{"formula": "NiPS", "sg": "P2/c", "xc": "HSE06", "calculated least direct gap [eV]": 1.79}
{"formula": "HfMoO7Te", "sg": "P-1", "xc": "r2SCAN+D4", "formation energy [eV per atom]": -2.31}
{"formula": "Ga4MgMn6Sn2", "sg": "P6/mmm", "xc": "r2SCAN", "net magnetic moment [μB per atom]": 0.00}
{"formula": "Cu7Li4S7", "sg": "P3m1", "xc": "r2SCAN", "volume [Å³ per atom]": 15.5}
{"formula": "F7RhSr", "sg": "P2_1", "xc": "r2SCAN", "largest atomic moment [μB]": 0.98, "magnetisation [T]": 0.00, "lead of parallel spins over the best other order [meV per magnetic atom]": -4}
{"formula": "Li10Zn2O7", "sg": "I-4m2", "xc": "r2SCAN", "formation energy [eV per atom]": -1.90}
{"formula": "BiRbSr", "sg": "F-43m", "xc": "r2SCAN", "formation energy [eV per atom]": -0.75}
{"formula": "Mo3S4", "sg": "P-1", "observed": "Mo3S4 (R-3): volume 18.99 Å³/atom (diffraction)", "xc": "r2SCAN", "volume [Å³ per atom]": 16.3}
{"formula": "Ta3NbOs4Ga2", "sg": "R-3m", "xc": "r2SCAN", "shear modulus [GPa]": 120, "Young's modulus [GPa]": 312}
{"formula": "K3Mo5O15", "sg": "P4/mbm", "xc": "r2SCAN+U", "density [g/cm³]": 4.74, "energy above competing phases [meV/atom]": 45, "states at Fermi level [per eV per atom]": 0.11}
{"formula": "Br6MgZr2", "sg": "P-3m1", "xc": "rev-vdW-DF2", "density [g/cm³]": 5.02, "energy above competing phases [meV/atom]": 25}
{"formula": "neltnerite (CaMn6O12Si)", "xc": "r2SCAN+U", "formation energy [eV per atom]": -2.38}
{"formula": "WIrB4", "sg": "Pmmn", "case": "no spin", "xc": "r2SCAN", "density [g/cm³]": 12.44, "cohesive energy [eV/atom]": 6.91, "states at Fermi level [per eV per atom]": 0.31}
{"formula": "Se8TlV5", "sg": "Cm", "xc": "r2SCAN", "net magnetic moment [μB per atom]": 0.71}
{"formula": "Cl2CrNa", "sg": "P2/c", "xc": "r2SCAN+rVV10", "calculated band gap [eV]": 1.50}
{"formula": "zirconium silicon selenide (ZrSiSe)", "sg": "P4/nmm", "observed": "density 5.98 g/cm³ (tetragonal, X-ray density)", "xc": "r2SCAN", "density [g/cm³]": 5.84, "energy above competing phases [meV/atom]": -87, "cohesive energy [eV/atom]": 5.50, "states at Fermi level [per eV per atom]": 0.08}
{"formula": "Nb2V4ZnAl", "sg": "P4/mmm", "xc": "r2SCAN", "largest atomic moment [μB]": 2.02, "magnetisation [T]": 0.00, "size of the spin polarisation at Fermi level [%]": 0.0, "lead of parallel spins over the best other order [meV per magnetic atom]": -289}
{"formula": "Cr3WO6", "sg": "R3", "xc": "r2SCAN+U", "calculated least direct gap [eV]": 2.19}
{"formula": "vanadyl molybdate (VMoO5)", "sg": "P4/n", "xc": "constrained RPA (on PBEsol's bands without spin)", "repulsion U in the frontier d bands by constrained RPA [eV]": 1.9, "ratio U/W of the frontier d bands by constrained RPA": 1.53, "ratio of the cost of moving an electron between two ions to its orbitals' spread by hopping": 1.62}
{"formula": "Fe3Li8N6", "sg": "Ibam", "xc": "r2SCAN", "calculated least direct gap [eV]": 0.64}
{"formula": "Cl4Cs4SeSn", "sg": "P-1", "xc": "r2SCAN+rVV10", "density [g/cm³]": 4.26, "cohesive energy [eV/atom]": 3.36}
{"formula": "CdRhSc4", "sg": "F-43m", "xc": "r2SCAN", "volume [Å³ per atom]": 21.5}
{"formula": "CGSe (CuGaSe2)", "sg": "P-4m2", "observed": "CuGaSe2 (I-42d): volume 21.76 Å³/atom (293 K, diffraction)", "xc": "HSE06", "volume [Å³ per atom]": 22.1}
{"formula": "Cs3H6In", "sg": "C2/m", "xc": "r2SCAN", "volume [Å³ per atom]": 21.4}
{"formula": "GeNiSc2", "sg": "P2_1/m", "xc": "PBE", "calculated band gap [eV]": 0.00}
{"formula": "RbMnTi2O6", "sg": "C2/m", "xc": "r2SCAN+U+rVV10", "density [g/cm³]": 4.04, "energy above competing phases [meV/atom]": 12}
{"formula": "LaZn3P3", "sg": "P63/mmc", "xc": "r2SCAN", "density [g/cm³]": 4.96, "energy above competing phases [meV/atom]": 7, "cohesive energy [eV/atom]": 3.40}
{"formula": "ScRuPdAl", "sg": "F-43m", "xc": "r2SCAN", "volume [Å³ per atom]": 15.1}
{"formula": "BeK2S4Si", "sg": "C2", "xc": "r2SCAN", "volume [Å³ per atom]": 24.4}
{"formula": "BaCu2Te4Th", "sg": "Cm", "xc": "HSEsol", "volume [Å³ per atom]": 31.5}
{"formula": "boric oxide (B2O3)", "sg": "P3_121", "observed": "B2O3 (P31): volume 9.05 Å³/atom (diffraction)", "xc": "r2SCAN+rVV10", "volume [Å³ per atom]": 18.6}
{"formula": "AsKSSe", "sg": "P1", "xc": "rev-vdW-DF2", "formation energy [eV per atom]": -0.67}